InAl3SbAs3 (space group Pmm2, #25) / HSE06 hybrid DFT / lattice constant a: 4.170 Å / b-axis length: 4.171 Å / lattice constant c: 11.82 Å / ρ: 4.379 g cm⁻³ / average nearest-neighbor distance: 2.522 Å / average bond length from Al to its 4 closest atoms: 2.536 Å
Cd3Hg3S5Se (space group P1, #1), Hg-site Ga (site 1 of 3), 1 in 9 / r2SCAN meta-GGA / lattice constant a: 4.207 Å / b-axis length: 8.405 Å / lattice constant c: 9.349 Å / mean dopant–neighbour distance over the 4 closest atoms: 2.316 Å / relative change in mean atomic volume: -0.504 %
TaSi2 (space group P3112, #151), Ta-site Ca, 1 in 9 / r2SCAN meta-GGA / lattice constant a: 4.815 Å / lattice constant c: 6.651 Å / mean dopant–neighbour distance over the 10 closest atoms: 2.784 Å / relative change in mean atomic volume: 2.748 %
Hf3CrAl2C2 (space group P3m1) / r2SCAN meta-GGA / lattice constant a: 3.201 Å / lattice constant c: 13.94 Å
NbP (space group P21/m, #11) / r2SCAN meta-GGA / lattice constant a: 3.201 Å / b-axis length: 4.323 Å / lattice constant c: 4.733 Å / ρ: 6.675 g cm⁻³ / average nearest-neighbor distance: 2.512 Å / average bond length from Nb to its 7 closest atoms: 2.620 Å; vs experiment: NbP (tetragonal, I41md): density = 6.5 g/cm³ (298 K)
Y2CdSe4 (space group I41/amd), Bi substituting for Se, 1 in 16 / DFT (PBEsol) / lattice constant a: 8.219 Å / lattice constant c: 11.77 Å / mean dopant–neighbour distance over the 4 closest atoms: 3.024 Å / relative change in mean atomic volume: 1.552 %
Ba2Ca3Ag2 (space group C2/m, #12) / r2SCAN meta-GGA / lattice constant a: 13.11 Å / b-axis length: 4.469 Å / lattice constant c: 10.20 Å / ρ: 3.729 g cm⁻³ / average nearest-neighbor distance: 3.233 Å / angle between the a and c axes of the conventional cell: 114.5 °
GaAlPAs (space group P3m1), Ge substituting for P, 1 in 9 / r2SCAN meta-GGA / lattice constant a: 3.936 Å / lattice constant c: 6.484 Å / mean dopant–neighbour distance over the 4 closest atoms: 2.419 Å / relative change in mean atomic volume: 0.805 %
MgSeO4 (space group Pnma, #62), O-site Br (site 3 of 3), 1 in 32 / HSE06 hybrid DFT / lattice constant a: 8.997 Å / b-axis length: 7.134 Å / lattice constant c: 5.110 Å / relative change in mean atomic volume: 8.276 %
AgZn2MnS4 (space group I-42m), Sb substituting for S, 1 in 16 / DFT (PBEsol) / lattice constant a: 5.382 Å / lattice constant c: 11.12 Å / mean dopant–neighbour distance over the 4 closest atoms: 2.617 Å / relative change in mean atomic volume: 1.860 %
HfSnSe4 (space group P-3m1, #164) / r2SCAN+D3(BJ) / lattice constant a: 3.787 Å / lattice constant c: 12.43 Å
Pt4NiCu11 (space group Fmmm) / r2SCAN meta-GGA / lattice constant a: 7.356 Å / b-axis length: 7.358 Å / lattice constant c: 14.69 Å
AgAuGa2Se4 (space group I-4), Cd substituting for Ag, 1 in 5 / r2SCAN meta-GGA / lattice constant a: 5.969 Å / lattice constant c: 11.24 Å / mean dopant–neighbour distance over the 4 closest atoms: 2.677 Å / relative change in mean atomic volume: 1.422 %
X1-La2SiO5, La-site Ba (7-fold site), 1 in 8 / HSE06 hybrid DFT / lattice constant a: 9.334 Å / b-axis length: 7.874 Å / lattice constant c: 6.991 Å / mean dopant–neighbour distance over the 7 closest atoms: 2.689 Å / relative change in mean atomic volume: 2.632 %
Sc4SbS2 (space group P21/m), Se substituting for S, 1 in 8 / r2SCAN meta-GGA / lattice constant a: 3.825 Å / b-axis length: 12.47 Å / lattice constant c: 6.361 Å / mean dopant–neighbour distance over the 6 closest atoms: 2.653 Å / relative change in mean atomic volume: 1.268 %
Ag2CdSiS4 (space group Pmn21) / r2SCAN meta-GGA / lattice constant a: 7.651 Å / b-axis length: 7.035 Å / lattice constant c: 6.607 Å / ρ: 4.524 g cm⁻³ / average nearest-neighbor distance: 2.279 Å / average bond length from Si to its 4 closest atoms: 2.135 Å; vs experiment: a = 7.957 Å (single crystal, 294 K, single-crystal X-ray diffraction, on the paper's own axes)
CoNi3B2 (space group Fmm2, #42) / r2SCAN meta-GGA / lattice constant a: 4.177 Å / b-axis length: 7.038 Å / lattice constant c: 6.975 Å
MgGa3 (space group Pm-3m, #221) / r2SCAN meta-GGA / lattice constant a: 4.144 Å
V3PdN (space group R-3m, #166), N-site S, 1 in 7 / r2SCAN meta-GGA / lattice constant a: 5.599 Å / lattice constant c: 6.864 Å / mean dopant–neighbour distance over the 6 closest atoms: 2.205 Å / relative change in mean atomic volume: 3.642 %
CaRu6P4 (space group P-6m2, #187) / r2SCAN meta-GGA / lattice constant a: 6.949 Å / lattice constant c: 3.661 Å
Rb2K2HgP2 (space group R-3m, #166), Hg-site Ag, 1 in 4 / r2SCAN meta-GGA / lattice constant a: 5.713 Å / lattice constant c: 28.11 Å / mean dopant–neighbour distance over the 2 closest atoms: 2.363 Å / relative change in mean atomic volume: -0.577 %
Ta3RhCo8 (space group P2/m), Zr substituting for Ta (next to 10 Co and 2 Rh), 1 in 6 / r2SCAN meta-GGA / lattice constant a: 5.161 Å / b-axis length: 3.645 Å / lattice constant c: 8.149 Å / mean dopant–neighbour distance over the 12 closest atoms: 2.622 Å / relative change in mean atomic volume: 1.060 %
Al4N3P (space group Pm, #6), N-site C (site 2 of 3), 1 in 12 / r2SCAN meta-GGA / lattice constant a: 5.344 Å / b-axis length: 3.207 Å / lattice constant c: 5.833 Å / mean dopant–neighbour distance over the 4 closest atoms: 1.916 Å / relative change in mean atomic volume: 0.405 %
Ni3AgAl4 (space group P4/mmm, #123), Ni-site Co (site 1 of 2), 1 in 12 / r2SCAN meta-GGA / lattice constant a: 2.872 Å / lattice constant c: 12.42 Å / mean dopant–neighbour distance over the 8 closest atoms: 2.466 Å / relative change in mean atomic volume: -0.188 %
MnIr5Sn6 (space group P-31m, #162), middle pair / r2SCAN meta-GGA / lattice constant a: 7.022 Å / lattice constant c: 11.10 Å / d_min(Mn–Mn): 4.054 Å
TiTa2WN4 (space group P3m1, #156), Ta-site Sb (site 2 of 2), 25% Sb / r2SCAN meta-GGA / lattice constant a: 2.935 Å / lattice constant c: 11.94 Å / mean dopant–neighbour distance over the 6 closest atoms: 2.716 Å / relative change in mean atomic volume: 7.517 %
Ag9Cu3Sn4 (space group Pm), Sb substituting for Sn (site 4 of 4), 1 in 8 / r2SCAN meta-GGA / lattice constant a: 5.957 Å / b-axis length: 4.680 Å / lattice constant c: 10.21 Å / mean dopant–neighbour distance over the 12 closest atoms: 3.006 Å / relative change in mean atomic volume: 0.550 %
Hf6TiC7 (space group R-3m, #166) / r2SCAN meta-GGA / lattice constant a: 3.255 Å / lattice constant c: 55.68 Å
Fe3AuO (space group Cmcm, #63), O-site N, 1 in 6 / r2SCAN meta-GGA / lattice constant a: 2.790 Å / b-axis length: 10.22 Å / lattice constant c: 8.734 Å / mean dopant–neighbour distance over the 6 closest atoms: 2.021 Å / relative change in mean atomic volume: -0.095 %
Ti (space group C2/m, #12) / r2SCAN meta-GGA / lattice constant a: 5.071 Å / b-axis length: 2.926 Å / lattice constant c: 7.218 Å
Ge2Bi2S2Te3 (space group R3m, #160), S-site P (next to 3 Bi), 1 in 8 / r2SCAN+rVV10 / lattice constant a: 4.110 Å / lattice constant c: 51.85 Å / mean dopant–neighbour distance over the 3 closest atoms: 2.712 Å / relative change in mean atomic volume: -0.650 %
AlAs / HSE06 hybrid DFT / lattice constant a: 5.682 Å; vs experiment: a = 5.661 Å (zincblende, 298 K)